HfTiPt9In (space group I4/mmm) | SCAN | density of states within about 0.4 eV of the Fermi level 0.378 states/eV per atom
C10H9NO2 (space group P21), at 4 GPa | PET-OMAD-S+D3(BJ) (machine-learned potential) | lowest optical phonon at the zone centre (negative if imaginary) 42.28 cm⁻¹
In4NP2As (space group Pm) | GAM | volume 24.6 Å³/atom
VZrPt2S8 (space group P3m1), at 1 GPa | HSE06+D3(BJ) | largest spin moment on one atom 1.263 μB
murdochite-type Mg6MnO8 | DFT-PBEsol (remark: doubtful) | mean electron effective mass 3.00 m_e
ScGaV2O8 (space group P-1) | PET-OMAD-S (machine-learned potential) | shear modulus (Hill average) 57.49 GPa | Young's modulus (Hill average) 149.9 GPa | Poisson's ratio (Hill average) 0.303 | longitudinal speed of sound in a polycrystal 6.579 km/s | transverse speed of sound in a polycrystal 3.494 km/s | elastic Debye temperature 537.4 K
Ta2MnOs (space group P4/mmm) | DFT-PBEsol | density of states within about 0.2 eV of the Fermi level 0.759 states/eV per atom | mean Fermi velocity 3.186 10⁵ m/s | spin polarisation near the Fermi level 43.23 % | largest spin moment on one atom 0.323 μB
BaPbTa2S6 (space group P4/mmm) | vdW-DF3-opt1 (remark: doubtful) | density of states within about 0.2 eV of the Fermi level 0.314 states/eV per atom
Sc3TiPd4 (space group I4/mmm) | PET-MAD-S 1.6 (machine-learned potential) | volume 17.3 Å³/atom
C8H6I2N2 (space group Pca21) | MS-PBEl | hole mass (harmonic mean over directions) 2.386 m_e
chlorine (Cl) (space group Cmce) | DFT (LDA) (remark: doubtful: it relaxed to a cell whose proportions differ from the given one's by over 8%) | volume 22.4 Å³/atom; vs measured: volume 28.86 Å³/atom (113 K, diffraction)
manganese tetraboride (MnB4) (space group Immm) | DFT-PBEsol | longest distance from Mn to its first shell of neighbours 2.176 Å
In2Al5As4Bi3 (space group R3m) | DFT-PBEsol | volume 28.1 Å³/atom
AuAsTe (space group C2/c) | optB88-vdW (remark: doubtful: it includes the strain energy of another functional's geometry) | formation energy -0.03 eV/atom
MgZnGeSiAs4 (space group I-4), +2.4% uniaxial strain along [110] | DFT (r2SCAN) | computed smallest direct gap 1.210 eV
SnPb3O6 (space group R3) | optPBE-vdW | bulk modulus 49 GPa
MnIrCoAl (space group P42/mmc) | DFT (r2SCAN) | volume 12.7 Å³/atom
TaSn (space group F-43m) | mBEEF | density of states within about 0.2 eV of the Fermi level 1.077 states/eV per atom | mean Fermi velocity 3.020 10⁵ m/s
C6F6 (space group P21/c) | rVV10 | volume 11.8 Å³/atom; vs measured: C6F6 (I41/a): volume 12.62 Å³/atom (125 K, diffraction)
TlHF2 (space group P63/mmc) | DFT (r2SCAN) | volume 19.4 Å³/atom
V7Ag (space group I4/mmm) | MACE-MPA-0 (machine-learned potential) | volume 13.9 Å³/atom
Tl2NaLaF6 (space group I4/m) | hybrid DFT (HSE06) | computed band gap 5.14 eV
Sc3CoPb3Ge2 (space group P-62m) | PET-OMat-S (machine-learned potential) | lowest optical phonon at the zone centre (negative if imaginary) -29.46 cm⁻¹
WMn2GaB4 (space group Pmmm) | PBEsol+DMFT | largest lasting moment of a d shell in the paramagnet 1.059 μB | largest instantaneous moment of a d shell 2.143 μB | mass enhancement of the quasiparticles 2.554
C2H4N2S2 (space group P21/c) | TASK | computed smallest direct gap 3.050 eV
NbRu5Ge4 (space group P4/mmm) | DFT-PBEsol | volume 13.8 Å³/atom
BaSr2Hg4 (space group Immm) | DFT-PBEsol | density of states within about 0.2 eV of the Fermi level 0.759 states/eV per atom
ordered Ta0.5Nb0.5Ir5 (space group C2/m) | PET-MAD-S 1.6 (machine-learned potential) | volume 14.7 Å³/atom
double perovskite LiLa2NbO6, ε_biax = -2.4% in the (001) plane | hybrid DFT (HSE06) | longest distance from La to its first shell of neighbours 2.898 Å | strain normal to the (001) plane 2.546 %
87R-SiC (space group R3m), +0.75% uniaxial strain along [1-100] | DFT-PBEsol | energy relative to the unstrained cell 0.835 meV/atom | uniaxial stress, positive in tension 3.448 GPa
Cd4MgZnSe4Te2 (space group Pmm2), at 3 GPa | hybrid DFT (HSE06) | computed band gap 1.71 eV
Pd3InSn2 (space group P-6m2), at 2 GPa | SOGGA11 | volume 20.6 Å³/atom